crystal & space group & system & method & remark & result & expt. \\
\hline
ordered BeHg₀.₅Zn₁.₅S₃ & P3m1 & - & DFT-r2SCAN & - & crystal density 4.474 g cm⁻³; average nearest-neighbour interatomic distance 2.243 Å; lattice parameter a 3.727 Å; lattice parameter c 18.74 Å; Be-site bond length averaged over the 4 nearest neighbours 2.207 Å & - \\
NaGeNO & Pca2₁ & +3% shear, axes [001] and [010] & DFT-PBE & - & strain-induced change in total energy 1.541 meV/atom; shear stress component 1.198 GPa & - \\
WSnO₄ & P4/mmm & (110) plane strained biaxially by -2.4% & DFT-PBE & - & lattice parameter a 3.535 Å; lattice parameter c 5.001 Å; crystal density 9.743 g cm⁻³; average nearest-neighbour interatomic distance 2.136 Å; d_min(O–first shell) 2.122 Å; distance from O to its farthest first-shell neighbor 2.655 Å & - \\
Cr₂AsBr₂I & Pmm2 & in the Cr₂PBr₂I lattice & r2SCAN+rVV10 & - & magnetization M 1.00 μ_B/atom & - \\
Si₄GeC₃ & P-43m & -3% equibiaxial strain in (110), other strain components zero & DFT-PBE & - & average nearest-neighbour interatomic distance 1.961 Å; d_min(Ge–first shell) 2.185 Å; distance from Ge to its farthest first-shell neighbor 2.194 Å & - \\
ordered W₀.₅Mo₀.₅STe & P-6m2 & - & SevenNet-l3i5 (machine-learned potential) & doubtful: it includes the strain energy of another functional's geometry & enthalpy of formation -0.41 eV per atom & - \\
ordered Ge₀.₅Si₀.₅O₂ & Cmmm & +3% equibiaxial strain in (001), other strain components zero & DFT-PBEsol & - & low-frequency dielectric constant 16.2 & - \\
ordered AlP₀.₆Sb₀.₄ & R3m & in the Al₅P₃As₂ lattice & DFT-PBEsol & - & DOS within ~0.2 eV of EF 0.075 states/eV per atom & - \\
cubic lanthanum aluminium oxide & - & (001) plane strained biaxially by +0.75% & PET-OMAD-S (machine-learned potential) & - & strain-induced change in total energy 1.370 meV/atom; average in-plane normal stress (+ tensile, − compressive) 2.699 GPa & - \\
Pt₂Cu₃ & R-3m & (11-20) plane strained biaxially by +1% & MEAM (force field) & - & mean atomic volume 13.6 A^3/atom & - \\
SnGe₅ & Imm2 & (100) plane strained biaxially by +1.6% & MACE-MPA-0 (machine-learned potential) & - & strain-induced change in total energy 4.705 meV/atom; average in-plane normal stress (+ tensile, − compressive) 1.825 GPa & - \\
HfZrO4 & P-4m2 & +1.5% biaxial strain in the (001) plane & DFT-PBEsol & - & lattice parameter a 3.623 Å; lattice parameter c 5.125 Å; crystal density 8.239 g cm⁻³; average nearest-neighbour interatomic distance 2.081 Å; d_min(Zr–first shell) 2.086 Å; distance from Zr to its farthest first-shell neighbor 2.086 Å & - \\
ordered SrZr₀.₅Ti₀.₅O₃ & Amm2 & relaxed from the Cm phase & DFT-r2SCAN & - & mean atomic volume 13.3 A^3/atom & - \\
ordered ZnS₀.₇₅Te₀.₂₅ & Cm & (001) plane strained biaxially by -3% & DFT-PBEsol & - & strain-induced change in total energy 14.48 meV/atom; average in-plane normal stress (+ tensile, − compressive) -3.609 GPa & - \\
WSe₂ (tungsten(IV) selenide) & P6₃/mmc & in the HfSe₂ lattice & rVV10 & without LO-TO splitting & ω_max(Γ) 244 cm^-1 & WSe2 (2H, P63/mmc): highest zone-centre phonon = 308 cm⁻¹ (few layers, 4 layers, Raman spectroscopy) \\
Ti2NTe & Pmm2 & on the lattice of Hf2NTe & DFT (LDA) & - & magnetization M 0.00 μ_B/atom & - \\
YFe₄Al₈ & I4/mmm & (001) plane strained biaxially by -0.8% & PET-OMat-S (machine-learned potential) & - & mean atomic volume 14.4 A^3/atom & - \\
ordered Ta₀.₅Nb₀.₅C & P4/mmm & +1.5% [110] uniaxial strain & DFT-r2SCAN & - & DOS within ~0.2 eV of EF 0.326 states/eV per atom; average Fermi velocity 8.914 10⁵ m/s; strain-induced change in total energy 3.885 meV/atom; applied uniaxial stress (σ > 0 for tension) 7.914 GPa & - \\
LiNbNCl & P-6m2 & +2.4% biaxial strain in the (0001) plane, other dimensions held & PBE+D3(BJ) & - & calculated band gap 0.00 eV & - \\
antiperovskite ZnCNi₃ & - & - & DFT-PBEsol & - & crystal density 8.160 g cm⁻³; average nearest-neighbour interatomic distance 2.015 Å; lattice parameter a 3.722 Å; Zn-site bond length averaged over the 12 nearest neighbours 2.632 Å & - \\
ordered In₀.₅Ga₀.₅As₀.₅Sb₀.₅ & Pmm2 & (001) plane strained biaxially by -1.5% & DFT-PBEsol & without LO-TO splitting & ω_max(Γ) 232 cm^-1 & - \\
GeS (germanium(II) sulfide) & Cmcm & - & GW (G0W0@PBEsol) & - & calculated lowest direct bandgap 1.288 eV & GeS (Pnma): smallest direct gap = 1.7 eV (single crystal, 20 K, photoreflectance) \\
Al4Se3S & P3m1 & - & r2SCAN+D4 & doubtful: it includes the strain energy of another functional's geometry & enthalpy of formation -0.87 eV per atom & - \\
Tl₅Bi₃ & I4/mcm & -0.75% [100] uniaxial strain & DFT (LDA) & - & mean atomic volume 29.1 A^3/atom & - \\
HfTaV₂Si₄ & Pmmm & - & DFT-PBEsol & doubtful: the average over energy may be far from the value at the Fermi level itself, and can even change the other way & DOS within ~0.2 eV of EF 0.588 states/eV per atom & - \\
pyrite-type osmium diselenide & - & -3.6% equibiaxial strain in (001), other strain components zero & DFT-PBE & - & DOS within ~0.4 eV of EF 0.075 states/eV per atom & - \\
ordered Sn₀.₅Ge₀.₅Pb₇ & P-4m2 & - & DFT-PBEsol & doubtful & DOS within ~0.4 eV of EF 0.318 states/eV per atom & - \\
ordered CdTe₀.₇₅Se₀.₂₅ & P-43m & (111) plane strained biaxially by +1.5% & PET-OMAD-S (machine-learned potential) & - & strain-induced change in total energy 3.269 meV/atom; average in-plane normal stress (+ tensile, − compressive) 1.068 GPa & - \\
CaAgCoAs2 & I-4m2 & - & DFT-r2SCAN & - & DOS within ~0.4 eV of EF 0.458 states/eV per atom; largest atomic spin magnetic moment 1.729 Bohr magnetons & - \\
ZnS & P63/mmc & started as NiAs type & DFT (LDA) & doubtful: it includes the strain energy of another functional's geometry & enthalpy of formation -0.60 eV per atom & ZnS (F-43m): formation enthalpy = -206 kJ/mol (298 K, thermochemical tables) \\
ZnTe (zinc telluride) & P6₄22 & +2.25% equibiaxial strain in (0001), other strain components zero & DFT-PBEsol & without LO-TO splitting & ω_max(Γ) 186 cm^-1 & unstrained ZnTe (F-43m): highest zone-centre phonon = 176.8 cm⁻¹ (inelastic neutron scattering at room temperature) \\
post-perovskite calcium iridate & - & - & DFT-PBEsol & - & enthalpy of formation -1.79 eV per atom & - \\